Simulation summary

DFT (PBE) predicts that YRuSiF (space group P4/nmm) has a magnetization M of 0.00 Bohr magnetons per atom.
r2SCAN meta-GGA gives Na2TiTaS4 (space group P2/m) a ΔE_f of -1.40 eV per atom.
r2SCAN+rVV10 gives AuCu3-type lanthanum tristannide a magnetization M of 0.00 Bohr magnetons per atom.
r2SCAN+rVV10 predicts that Cs1 P2 Pt1 Rb1 (space group Cmcm) has a V/N of 30.0 A^3/atom.
DFT (PBE) predicts that K1 Tl2 (space group Imma) has a magnetization M of 0.00 Bohr magnetons per atom.
r2SCAN meta-GGA predicts that NaBa2TlPo4 (space group I-42m) has a high-frequency dielectric constant of 10.73.
phonons alone in r2SCAN, at 300 K predicts that Ca2 Cu3 Ga1 (space group Cm) has an electron λ_mfp (300 K, r2SCAN) of 5.2 nm.
r2SCAN meta-GGA predicts that Nd2 O9 Ti3 (space group C2/m) has a low-frequency dielectric constant of 69.0.
r2SCAN+rVV10 gives Hg3TaF6 (space group P-31m) a V/N of 16.4 A^3/atom.
HSE06 hybrid DFT gives P1 Rh1 S1 (space group Pca21) a calculated electronic band gap of 2.20 eV.
r2SCAN meta-GGA predicts that tungsten diiodide dioxide (space group C2/c) has a magnetization M of 0.00 Bohr magnetons per atom.
r2SCAN meta-GGA gives LaTcGeSi (space group Cmcm) (remark: the magnetic order is undecided) a largest atom-resolved magnetic moment of 0.25 μ_B, a magnetic polarization J of 0.00 T, a modulus of the electron spin polarization P(E_F) of 0.0 % and an E(lowest non-FM order) − E(FM) of 0.0 meV per magnetic atom.
r2SCAN meta-GGA gives N3 Nb1 Ti2 (space group Immm) a V/N of 9.9 A^3/atom.
r2SCAN meta-GGA gives Ca1 Cu4 Si4 Sr1 (space group P4/mmm) a ΔE_f of -0.40 eV per atom.
r2SCAN with spin-orbit coupling predicts that Ba2MgCl6 (space group Fm-3m) has a r²SCAN spin-splitting energy ΔE at the VBM of 0.000 meV, a Rashba spin-orbit coupling strength at the top of the valence band in r2SCAN of 0.00 eV Å, a conduction-band-edge spin splitting calculated with r²SCAN of 0.000 meV, a Rashba parameter at the conduction band minimum (r2SCAN) of 0.00 eV Å and a ΔE_valley (VBM, r2SCAN) of 0.000 meV.
r2SCAN meta-GGA predicts that Al1 Cd1 Ga1 Te4 (space group I-4) has a crystal density of 5.23 g/cc, an energy relative to competing phases of 19 meV atom⁻¹ and a cohesion energy of 2.88 eV per atom.
r2SCAN meta-GGA predicts that RbBaLuF6 (space group P312) has a high-frequency dielectric constant of 2.04, a lowest optical phonon frequency at Γ of -41 cm-1 and a frequency of the highest optical mode at the Γ point (LO–TO splitting included) of 478 cm-1.
r2SCAN meta-GGA predicts that Ba4Hf3TiO12 (space group Im-3m) has a crystal density of 7.79 g/cc, an energy relative to competing phases of 10 meV atom⁻¹ and a cohesion energy of 6.88 eV per atom.
HSE06 hybrid DFT gives Ga1 Li1 O4 Zn2 (space group I-42m) a V/N of 11.4 A^3/atom.
HSE06 hybrid DFT predicts that Ba7 Hf1 O21 Sn6 (space group R-3m) has a magnetization M of 0.00 Bohr magnetons per atom.
r2SCAN meta-GGA predicts that FeTeSe (space group Pmn21) has a crystal density of 7.72 g/cc, an energy relative to competing phases of 116 meV atom⁻¹ and a cohesion energy of 3.31 eV per atom.
Boltzmann equation in PET-MAD, on a structure that the potential relaxed and DFT didn't predicts that SnAs2O6 (space group P-31m) (temperature: 300) has an average κ_L at 300 K (MLIP, BTE) of 3.88 W/m·K, a lattice thermal conductivity along the most conductive direction at 300 K from the Boltzmann transport equation with a machine-learned potential of 5.17 W/m·K, a smallest eigenvalue of κ_lat (ML potential, phonon BTE, T = 300 K) of 1.31 W/m·K, a highest-to-lowest directional ratio of lattice thermal conductivity κ_l at 300 K obtained by solving the BTE with a machine learning potential (MLP) of 3.94, an average lattice thermal conductivity without isotope scattering at 300 K from the Boltzmann transport equation with a machine-learned interatomic potential of 3.89 W/m·K and a mean frequency-normalised phonon linewidth at 300 K from MLIP-based Boltzmann transport of 4.5 %.
anisotropic Eliashberg theory in PBEsol gives Au5 Cu1 (space group P4/mmm) a T_c obtained by solving the anisotropic Eliashberg equations of 0.0 K.
r2SCAN meta-GGA gives NaHg (space group Fd-3m) a crystal density of 7.83 g/cc, an energy relative to competing phases of 24 meV atom⁻¹, a cohesion energy of 1.01 eV per atom and a DOS at the Fermi level of 0.37 per eV per atom.
r2SCAN meta-GGA predicts that As1 K3 Rh1 (space group P4/nmm) has a spectrally averaged (700–1350 nm) volume-normalised absorption of a small nanosphere in water of 35.4 μm² per μm³ and a spectrally averaged (400–700 nm) volume-normalised absorption of a small nanosphere in water of 36.6 μm² per μm³.
r2SCAN+rVV10 gives Cd1 In7 Rb1 (space group P4/mmm) a crystal density of 6.56 g/cc, an energy relative to competing phases of 75 meV atom⁻¹, a cohesion energy of 2.37 eV per atom and a DOS at the Fermi level of 0.45 per eV per atom.
r2SCAN+rVV10, averaged at 300 K predicts that CsHgCl3 (space group I4/mcm) has a ⟨m_h*⟩ of 0.63 m0.
r2SCAN+rVV10 gives Sr2PbSe3 (space group P4/mmm) a hole effective mass in the heaviest direction of 0.25 m0, an energy separation between the highest and second-highest valence bands at the VBM k-point of 0.11 eV, a smallest splitting between the lowest and next conduction bands near the conduction band minimum of 0.00 eV, a minimum VB1–VB2 splitting over states near the VBM of 0.01 eV, an energy of the lowest opposite-spin conduction state above the conduction band minimum of 0.00 eV and an absolute VBM offset between spin channels of 0.00 eV.
r2SCAN meta-GGA predicts that BaZrO3 (space group Imma) has a V/N of 14.9 A^3/atom. Measurements on BaZrO3 (Pm-3m) find a volume of 14.73 Å³/atom (diffraction).
r2SCAN+rVV10 predicts that Bi1 Pd1 Te1 (space group P-3m1) has a crystal density of 9.61 g/cc, a cohesion energy of 3.44 eV per atom and a DOS at the Fermi level of 0.416 per eV per atom. Experimentally, Bi1 Pd1 Te1 (michenerite, P213) has a density of 10 g/cm³ (X-ray density, approximate).
r2SCAN meta-GGA gives MgSc2F8 (space group Amm2) a magnetization M of 0.00 Bohr magnetons per atom.
r2SCAN+rVV10 predicts that C1 N4 Ti1 Zr1 (space group P3m1) has a low-frequency dielectric constant of 23.2.